DFT results

Sc6CoBi2 [P-62m]
functional: PBEsol
magnetization M: 0.00 μB/atom

TlBiF6 [Pmn21]
functional: r2SCAN
magnetization M: 0.00 μB/atom

RbNiBr3 [#221]
functional: r2SCAN
magnetization M: 0.00 μB/atom

ScF3 [P63/mmc]
functional: r²SCAN+rVV10
volume per atom: 15.2 Å³ per atom
experimental value: ScF3 (Pm-3m): volume 16.15 Å³/atom (300 K, diffraction)

K3NiO2 [#123]
functional: r2SCAN
formation energy: -1.06 eV atom⁻¹

Tl2HgTiSe4 [#121]
functional: r²SCAN+rVV10
magnetization M: 0.00 μB/atom

LiLuIn2 [#225]
functional: r2SCAN
formation energy: -0.42 eV atom⁻¹

NaMnCl3 [R3c]
functional: r²SCAN+U+rVV10
formation energy: -1.80 eV atom⁻¹
experimental value: NaMnCl3 (R-3): formation enthalpy -214.5 kcal/mol (298 K, solution calorimetry)

Ti2VF9 [#10]
functional: r²SCAN+U
calculated direct band gap: 0.47 eV

K2MnPdF6 [#139]
functional: r²SCAN+U
formation energy: -2.59 eV atom⁻¹

S3Cl8O3 [#8]
functional: the learned potential PET-MAD, at its own relaxed structure and not DFT's
equilibrium volume predicted by a machine-learned interatomic potential: 28.24 Å³ per atom
formation energy from a machine learning potential at its own optimized geometries: -0.513 eV atom⁻¹
machine-learned force field energy above the hull of competing phases at MLFF-optimised geometries: 61 meV per atom

AlB3O6 [#5]
functional: diffusion Monte Carlo on cohesion (with LDA's fixed nodes, against r²SCAN)
DMC correction to E_coh: -0.01 eV atom⁻¹

huntite-type DyAl3(BO3)4
functional: PBE
remark: 4f levels left out
calculated direct band gap: 5.63 eV

Li2RaZnAs2 [P3m1]
functional: HSE06
calculated energy band gap: 0.74 eV

Na2Pd(SeO4)2 [#2]
functional: r2SCAN
magnetization M: 0.00 μB/atom

(SBrF2)(BF4) [#8]
functional: r²SCAN+D3
calculated direct band gap: 4.61 eV

PTeO3F3 [P21/c]
functional: r2SCAN
ρ_calc: 3.68 g/cm3
E_hull (compound itself excluded from the hull): -4 meV per atom
atomization energy per atom: 4.25 eV atom⁻¹

SrInSiH [#156]
functional: r²SCANh
volume per atom: 21.4 Å³ per atom

CsKRuO4 [#164]
functional: r2SCAN
ρ_calc: 3.96 g/cm3
atomization energy per atom: 4.20 eV atom⁻¹

CoFe2O2F4 [#136]
functional: r2SCAN
ρ_calc: 4.67 g/cm3
E_hull (compound itself excluded from the hull): 38 meV per atom
atomization energy per atom: 4.70 eV atom⁻¹

CsCdP7 [#150]
functional: r2SCAN
ρ_calc: 2.84 g/cm3
E_hull (compound itself excluded from the hull): 39 meV per atom
atomization energy per atom: 3.08 eV atom⁻¹

LiFeO2 [#162]
functional: r²SCAN+U
ρ_calc: 4.57 g/cm3
E_hull (compound itself excluded from the hull): 88 meV per atom
experimental value: LiFeO2 (cubic, Fm-3m): density 4.368 g/cm³ (single crystal)

SrAg2Ta2O7 [#139]
functional: r²SCAN+rVV10
magnetization M: 0.00 μB/atom

NaSiBO4 [#147]
functional: r²SCAN+U
magnetization M: 0.00 μB/atom

CsMgI3 [#140]
functional: HSE06
calculated energy band gap: 2.57 eV
experimental value: CsMgI3 (CsNiCl3 type, P63/mmc): band gap 4.8 eV (approximate value)

KMnZrF7 [Cmcm]
functional: PBE
volume per atom: 15.4 Å³ per atom

corundum-type Tl2O3
functional: r2SCAN
magnetization M: 0.00 μB/atom

Ni3Pt5Al8 [#221]
functional: PBE
calculated energy band gap: 0.00 eV

Cu2CdSiS4 [#121]
functional: r²SCAN+rVV10
volume per atom: 18.9 Å³ per atom
experimental value: Cu2CdSiS4 (Pmn21): volume 19.24 Å³/atom (diffraction)

Na2AgBr3 [P4/nmm]
functional: optB86b-vdW
formation energy: -1.18 eV atom⁻¹

CoHBO3 [Cc]
functional: r2SCAN
maximum on-site magnetic moment: 2.46 Bohr magnetons
volume magnetization μ0M: 0.00 T
energy by which FM order is favored over the best competing order: -12.2 meV per magnetic atom

Ti3Fe2NiGe3 [#38]
functional: r2SCAN
transport spin polarization for the optimal current direction: 0.0 %
largest altermagnetic splitting between spin-up and spin-down bands: 0.00 eV
average altermagnetic spin splitting: 0.000 eV
altermagnetic (AM) stabilisation energy ΔE = min(E_non-AM) − min(EAM): -29.9 meV per magnetic atom